Calculations on La₂O₂Se (lanthanum oxyselenide) [#164] with HSE06@PBE yield a calculated widest gap in the density of states around E_F of 3.504 eV and a calculated gap between the highest occupied and lowest unoccupied levels of 3.504 eV. Calculations on a neutral Al_{In} center in ordered Sc₀.₅In₀.₂₅Al₀.₂₅N [#25] (32 atoms per supercell) with r²SCAN+rVV10 yield a calculated widest gap in the density of states around E_F of 1.605 eV and a calculated gap between the highest occupied and lowest unoccupied levels of 1.605 eV. With PBE0@PBE, we obtain for a neutral Si_{Ge} center (site 1 of 2) in ordered Ge₀.₇₅Si₀.₂₅O₂ [#10] (48 atoms per supercell) a calculated widest gap in the density of states around E_F of 4.405 eV and a calculated gap between the highest occupied and lowest unoccupied levels of 4.405 eV. With LAK, we obtain for a neutral V_{Hg} center (site 1 of 2) in CdHg₂Se₃ [#156] (24 atoms per supercell) (remark: doubtful: the moment doesn't fit the electron count, so bands are partly filled on this k-mesh) a calculated widest gap in the density of states around E_F of 0.397 eV and a calculated gap between the highest occupied and lowest unoccupied levels of 0.000 eV. Calculations on a neutral V_{Si} center in beta-silicon nitride (28 atoms per supercell) with HSE06 hybrid DFT (remark: doubtful: differences from other cells or methods may come from unequal k-meshes, smearings or other settings) yield a calculated widest gap in the density of states around E_F of 4.195 eV, a total spin moment per cell of 2.001 μ_B and a maximum site-projected spin moment of 0.778 μ_B. In the lab, undoped Si3N4 (amorphous) shows a band gap of 5.0 eV (approximate value). Calculations on a neutral V_{Li} center (site 2 of 2) in Li₃BS₃ (lithium orthothioborate) [#62] (28 atoms per supercell) with PBE0 yield a calculated widest gap in the density of states around E_F of 3.308 eV, a total spin moment per cell of 1 μ_B and a maximum site-projected spin moment of 0.237 μ_B. Calculations on S substituting for Te (6-fold site) in a sheet of Bi2Te3 (1 in 21) with HSE06 hybrid DFT yield a calculated widest gap in the density of states around E_F of 1.390 eV and a calculated gap between the highest occupied and lowest unoccupied levels of 1.390 eV. Calculations on a sheet of In3GaSe3S with DFT (PBE) yield a calculated widest gap in the density of states around E_F of 1.489 eV and a calculated gap between the highest occupied and lowest unoccupied levels of 1.489 eV. Calculations on Ge substituting for Al (site 2 of 4) in Al7P3As4 [C2] (1 in 14) with HSE06 hybrid DFT yield a calculated widest gap in the density of states around E_F of 1.732 eV and a calculated gap between the highest occupied and lowest unoccupied levels of 0.000 eV. With HSE06 hybrid DFT, we obtain for LiNbO₃ (lithium niobate) [#12] a calculated widest gap in the density of states around E_F of 5.106 eV and a calculated gap between the highest occupied and lowest unoccupied levels of 5.106 eV. As measured, LiNbO3 (ferroelectric, R3c) has an optical gap of 3.78 eV (direct, optical absorption). Calculations on a neutral Ge_{Sn} center in ordered Sn₀.₅Si₀.₂₅Ge₀.₂₅O₂ [#71] (24 atoms per supercell) with DFT (PBEsol) yield a calculated widest gap in the density of states around E_F of 1.164 eV and a calculated gap between the highest occupied and lowest unoccupied levels of 1.164 eV. Calculations on a neutral V_{Cs} center in Br₃CsCu₂ [#63] (24 atoms per supercell) with DFT-LDA yield a calculated widest gap in the density of states around E_F of 2.203 eV and a calculated gap between the highest occupied and lowest unoccupied levels of 0.000 eV. In experiments on undoped Br3CsCu2 (Cmcm), the optical gap is 3.89 eV (powder, photoluminescence excitation peak at room temperature). Calculations on a neutral O vacancy (site 8 of 8) in Mg2GaAl3O8 [Cm] (28-atom cell) with HSE06 hybrid DFT yield a calculated widest gap in the density of states around E_F of 4.314 eV and a calculated gap between the highest occupied and lowest unoccupied levels of 4.314 eV. With r²SCAN+D3(BJ), we obtain for a neutral V_{O} center (site 3 of 5) in ordered Ge₀.₅Si₀.₅O₂ [#5] (36 atoms per supercell) a calculated widest gap in the density of states around E_F of 4.727 eV and a calculated gap between the highest occupied and lowest unoccupied levels of 4.727 eV. With revPBE, we obtain for H₃Mg₃N [#221] a calculated widest gap in the density of states around E_F of 3.422 eV and a calculated gap between the highest occupied and lowest unoccupied levels of 3.422 eV. Calculations on ordered ZrGe₀.₅Si₀.₅O₄ [#115] with DFT (PBEsol) yield a calculated widest gap in the density of states around E_F of 4.771 eV and a calculated gap between the highest occupied and lowest unoccupied levels of 4.771 eV.